Ti3Rh2Pd in P4/mmm; PBEsol; E_f: -0.7 eV atom⁻¹
Sc5GeS5 in C2/m; HSE06 (remark: doubtful: it includes the strain energy of another functional's geometry); E_f: -1.9 eV atom⁻¹
Sc2C in R-3m; LDA (remark: doubtful: it includes the strain energy of another functional's geometry); E_f: -0.5 eV atom⁻¹
FeIn3 in P4_2/mnm; rSCAN (remark: doubtful: it includes the strain energy of another functional's geometry); E_f: 0.1 eV atom⁻¹
CaBiSbO4 in Cm; SevenNet-l3i5 (machine-learned potential); E_f: -1.8 eV atom⁻¹
NbMo2 in Fd-3m; PBEsol; E_f: 0.1 eV atom⁻¹
W4Mo4Cr in Fmmm; PBEsol; E_f: 0.0 eV atom⁻¹
SrRuGa in P4/nmm; HSE06 (remark: doubtful: it includes the strain energy of another functional's geometry); E_f: -0.4 eV atom⁻¹
Ga4N3P in R3m; r2SCAN; E_f: -0.4 eV atom⁻¹
NaLiInGaS4 in I-4; PBEsol; E_f: -0.9 eV atom⁻¹
MnRhCoZn in F-43m; HSE06 (remark: doubtful: it includes the strain energy of another functional's geometry); E_f: -0.2 eV atom⁻¹
CdCl2-type MgCl2, two-dimensional (2D) nanosheet, 1-layer slab; LDA; E_f: -2.0 eV atom⁻¹
Hf5Zr2N7 in I4/mmm; r2SCAN; E_f: -1.9 eV atom⁻¹
YAu4Zn3 in R-3m; PET-MAD-S 1.6 (machine-learned potential); E_f: -0.5 eV atom⁻¹
K2Cd2STe2 in C2/m; SevenNet-l3i5 (machine-learned potential); E_f: -0.8 eV atom⁻¹
Ta2Re2W3 in Cm; r2SCAN+SOC (remark: doubtful: it includes the strain energy of another functional's geometry); E_f: -0.2 eV atom⁻¹
Cu4ScInAl2S4Se4 in C2; HSE06; E_f: -0.9 eV atom⁻¹
CdZn4S5 in Imm2; r2SCAN+D3(BJ); E_f: -1.0 eV atom⁻¹
Ga4AlPSb4 in Imm2; r2SCAN; E_f: -0.3 eV atom⁻¹
NiIn2 in Fddd; r2SCAN+rVV10; E_f: -0.2 eV atom⁻¹
NiCuF6 in R-3; r2SCAN (remark: doubtful); E_f: -1.8 eV atom⁻¹
beta-BiNbO4; TM (remark: doubtful: it includes the strain energy of another functional's geometry); E_f: -2.2 eV atom⁻¹
Co6BGe2 in P-62m; PBEsol; E_f: -0.2 eV atom⁻¹
HfTiNbN3 in P3m1; MACE-MPA-0 (machine-learned potential); E_f: -1.5 eV atom⁻¹
Zr2FeSi2 in C2/m; SevenNet-0 (machine-learned potential); E_f: -0.9 eV atom⁻¹
NaAlSi in P4/nmm; r2SCAN+D3(BJ) (remark: doubtful: it includes the strain energy of another functional's geometry); E_f: -0.2 eV atom⁻¹
W2Mo4C5Si in P3m1; PET-OMat-S (machine-learned potential); E_f: -0.2 eV atom⁻¹
Cu2CdGeSTe3 in Cm; PET-MAD-S 1.6 (machine-learned potential); E_f: -0.3 eV atom⁻¹
B20 NiSi; PET-OMat-S (machine-learned potential); E_f: -0.4 eV atom⁻¹ [measured: NiSi (Pnma): formation enthalpy = -86.3 kJ/mol]
HfZr5GaBi2 in Amm2; rev-vdW-DF2 (remark: doubtful: it includes the strain energy of another functional's geometry); E_f: -0.4 eV atom⁻¹
Sr2Pd in Pnma; optPBE-vdW (remark: doubtful: it includes the strain energy of another functional's geometry); E_f: -0.5 eV atom⁻¹
Ca2Pd3Bi in R-3m; MS-B86bl (remark: doubtful: it includes the strain energy of another functional's geometry); E_f: -0.7 eV atom⁻¹